Calculated properties

When lithium thiogallate in I-42d is calculated with HSE06, the formation enthalpy is -1.15 eV per atom.

We ran OFR2 on Sb2S3 in P21/m and found that its median energy of optical transitions is 2.804 eV.

When La2Y2Ge2O in I4/mmm is calculated with PBEsol, the mean density of states in a window of roughly ±0.2 eV centred on EF is 0.991 states/eV per atom, the GH is 41.93 GPa, the isotropic Young's modulus in the Voigt–Reuss–Hill (VRH) scheme is 107.2 GPa, the second-order elastic constant C11 is 162.9 GPa, the second-order elastic constant C12 is 52.93 GPa and the second-order elastic constant C13 is 40.03 GPa.

We ran r2SCAN on Hg2CdSeTe2 in P3m1 and found that its GH is 13.63 GPa, its isotropic Young's modulus in the Voigt–Reuss–Hill (VRH) scheme is 36.99 GPa, its second-order elastic constant C11 is 66.25 GPa, its second-order elastic constant C12 is 34.83 GPa, its second-order elastic constant C13 is 29.25 GPa and its second-order elastic constant C33 is 69.35 GPa.

When SiCl4 in I-43m (at 0.5 GPa) is calculated with TASK, the conduction-band effective mass is 4.08 mₑ.

We ran PBEsol+DMFT on Ti4Mn3Pd in P4/mmm (-0.8% [110] uniaxial strain) and found that its maximum long-time d-shell magnetic moment in the paramagnetic phase is 0.650 μB, its max. d-shell μ_inst is 2.079 μB and its mass enhancement factor is 1.447.

When TiNiC2 in P4/nmm is calculated with PBEsol, the lowest zone-center optical phonon frequency (negative if imaginary) is -29.12 cm^-1.

We ran PET-OMat-S (machine-learned potential) on B1 cadmium oxide (biaxial ε∥ = -1%, (001) plane) and found that its atomic volume is 13.6 A^3/atom. As measured, unstrained CdO (Fm-3m) has a volume of 12.94 Å³/atom (diffraction).

We ran WC on RuCuP in F-43m and found that its mean density of states in a window of roughly ±0.2 eV centred on EF is 0.496 states/eV per atom and its Fermi velocity averaged over the Fermi surface is 6.084 10⁵ m/s.

When VWO5 in Cm is calculated with r2SCAN, the net spin moment is 0.14 μ_B/atom.

We ran PBEsol on Ti5Ru6 in Immm (+1% biaxial strain in the (100) plane) and found that its calculated band gap is 0.00 eV.

When NaHg2GaS4 in I-42m (biaxial ε∥ = +2.25%, (001) plane) is calculated with HSE06, the strain perpendicular to the (001) plane is -3.859 %.